InNbO₃ (R3̄), 2D sheet, 2L; hybrid DFT (HSE06); computed electronic band gap: 1.3 eV
Cs₄RuO₄, (010)-oriented film, film thickness ~13 Å, plane indexed on the ordered lattice; HISS; computed electronic band gap: 2.1 eV
Fe₂Co(110) slab (I4/mmm), 7.9-Å-thick slab; hybrid DFT (HSE06); computed electronic band gap: 0.0 eV
ScCoC₂(100) slab (P4/nmm), 15.0-Å-thick slab; HISS; computed electronic band gap: 0.0 eV
AuCu3-type UPb₃ (Pm3̄m); optPBE-vdW (remark: not the ground state); computed electronic band gap: 0.0 eV; vs experiment: band gap = 0 eV (a metal, no gap)
CdHgS₂(110) slab (I4̄2d), 6.2-Å-thick slab; DFT (r2SCAN) (remark: doubtful: this method may have relaxed the cell to another structure than the given one); computed electronic band gap: 1.8 eV
CoPd (R3̄m); DFT (r2SCAN); computed electronic band gap: 0.0 eV; vs experiment: Pd0.5Co0.5 (alloy): band gap = 0 eV (metallic, no gap)
Ca₃Cu₂O₅(010) slab (Immm), 3.8-Å-thick slab; DFT (PBEsol); computed electronic band gap: 0.0 eV
TiAl₂ (P6₃/mmc); DFT (PBEsol); computed electronic band gap: 0.0 eV
V₃Cr₅ (P4/mmm); DFT (PBEsol); computed electronic band gap: 0.0 eV
Mg₂TeSO₈ (P4̄m2); PBEsol+D3; computed electronic band gap: 3.1 eV
Ba₄ZnO(001) slab (Cmcm), 10.7-Å-thick slab; MS-PBEl; computed electronic band gap: 0.0 eV
K2IrBr6 (Fm-3m), (111) surface, 17.6 Å film; HISS+SOC; computed electronic band gap: 0.0 eV
Mg₂YAg(110) slab (F4̄3m), 9.9-Å-thick slab; HSEsol+SOC; computed electronic band gap: 0.0 eV
GdNbO₄(001) slab (I4₁/a), 5.5-Å-thick slab; HSEsol; computed electronic band gap: 5.7 eV; vs experiment: GdNbO4 (C2/c): optical gap = 4.93 eV (from a fit that allows for excitons, at an unstated temperature, by diffuse reflectance, on a powder)
PdGeS2Se (C2/m); vdW-DF-cx; computed electronic band gap: 0.8 eV
Pd6Te5S (R32); DFT (r2SCAN); computed electronic band gap: 0.0 eV
Ta5W6Mo (Immm), (001) surface, 13.5 Å film; hybrid DFT (HSE06); computed electronic band gap: 0.0 eV
In6HgTe4 (P-1), (110) surface, 8.1 Å film; HSE12; computed electronic band gap: 1.0 eV
CePt4In (F-43m); hybrid DFT (HSE06); computed electronic band gap: 0.0 eV; vs experiment: band gap = 0 eV (cubic, a metal, no gap)
ScAlN₂ (P3m1); mBEEF; computed electronic band gap: 3.6 eV
TiCo(100) slab (Pnma), 5.2-Å-thick slab; HISS; computed electronic band gap: 0.0 eV; vs experiment: bulk TiCo (Pm-3m): band gap = 0 eV (a metal, no gap)
CdSiPAs(010) slab (Cc), 4.1-Å-thick slab; DFT (r2SCAN); computed electronic band gap: 1.4 eV
Nb₂CoSi₂(100) slab (C2/m), 8.4-Å-thick slab; hybrid DFT (HSE06); computed electronic band gap: 0.0 eV
W₃RuIr₂(101) slab (P4/mmm), 8.0-Å-thick slab; hybrid DFT (HSE06); computed electronic band gap: 0.0 eV
NbVB₂ (I4₁md); HSE12s; computed electronic band gap: 0.0 eV
Rb₂KOCl(100) slab (Cmcm), 4.1-Å-thick slab; hybrid DFT (HSE06); computed electronic band gap: 1.8 eV
CsAuSe₃(110) slab (C2/c), 11.0-Å-thick slab; HISS; computed electronic band gap: 2.7 eV
Y5Au4Al (P4/mmm), (101) surface, 10.5 Å film; DFT (r2SCAN); computed electronic band gap: 0.0 eV
UPtSn(101̄0) slab (P6̄2m), 6.3-Å-thick slab; BLYP+SOC; computed electronic band gap: 0.0 eV
InSnBr₃(112̄0) slab (R3c), 11.9-Å-thick slab; HISS (remark: doubtful: the cells may differ in a second way, such as a distortion that only some of them made, so their differences needn't come from the stated change); computed electronic band gap: 3.1 eV
InGaPSb(010) slab (Cm), 6.3-Å-thick slab; PBEsol+D3; computed electronic band gap: 0.4 eV